Computed values

With DFT-LDA, we obtain for B1 InN a density of states within about 0.2 eV of the Fermi energy of 0.038 states/eV per atom.
With DFT (PBEsol), we obtain for Ba2CdNRu (P4/mmm, #123) (remark: without LO-TO splitting) a maximum zone-center phonon frequency (no LO-TO splitting) of 666 cm^-1.
With DFT (PBEsol), we obtain for LaPt4Si (Cmmm, #65) (keeping the LaNi4Si lattice) a 589 nm reflectivity of 60.92 %, an index of refraction at 589 nm of 2.748, a 589 nm extinction coefficient of 3.752, an index of refraction at 193 nm of 1.726 and a 193 nm extinction coefficient of 2.011.
With DFT-LDA, we obtain for Mn2N (P63/mmc) a calculated E_gap of 0.00 eV.
With r2SCAN meta-GGA, we obtain for AgLa5S8 (I-4, #82) ((100) biaxial strain, ε = +1.6%) a calculated E_gap of 1.83 eV.
Calculations on TiCr2S6 (C2/m) with r2SCAN+rVV10 yield a volume of 17.8 Å³ per atom.
With DFT (PBEsol), we obtain for orthorhombic Br3CsPb (-1.5% biaxial strain parallel to (010), zero out-of-plane strain) a hole effective mass mh* harmonically averaged over directions of 1.301 m_0, an E_strained − E_unstrained of 1.945 meV per atom and an average in-plane stress (tensile positive) of -0.545 GPa. As measured, unstrained Br3CsPb (Pnma) has a hole mass of 0.26 m_e (angle-resolved photoelectron spectroscopy).
With PBEsol+DMFT, we obtain for C4MoSi2Ta (P3m1, #156) (6 GPa) a maximum long-time d-shell magnetic moment in the paramagnetic phase of 0.232 μ_B, a largest equal-time local magnetic moment of any d shell of 1.744 μ_B and a mass enhancement factor of 1.110.
Calculations on BaSrIrO4 (I4mm) with DFT (PBEsol) (remark: doubtful) yield a volume of 14.3 Å³ per atom.
With DFT (PBEsol), we obtain for MoNiRuW (Pmm2, #25) (uniaxially strained by +0.8% along [010]) a density of states within about 0.2 eV of the Fermi energy of 0.951 states/eV per atom, a Fermi velocity averaged over the Fermi surface of 3.510 10⁵ m/s, an E_strained − E_unstrained of 0.985 meV per atom and a uniaxial tensile stress (negative in compression) of 3.018 GPa.
Calculations on Mg4Mn3S6Se (R3m, #160) with PBEsol+DMFT yield a calculated E_gap of 2.78 eV.
With BLYP, we obtain for CoNiTaTi (F-43m, #216) a formation energy from the elements of -0.25 eV per atom.
Calculations on C10H4N2S2 (P21/c) with r2SCAN+D4 yield a formation energy from the elements of 0.14 eV per atom.
Calculations on wurtzite CuH with HSE06 hybrid DFT yield a calculated direct band gap of 2.470 eV.
With r2SCAN meta-GGA, we obtain for Sn2TeSe (P-6m2) a volume of 30.3 Å³ per atom.
Calculations on Br6CsPb2Rb (P4/mmm, #123) (sheared by +3.6% between the [110] and [001] axes) with HSE06 hybrid DFT yield a calculated E_gap of 2.26 eV.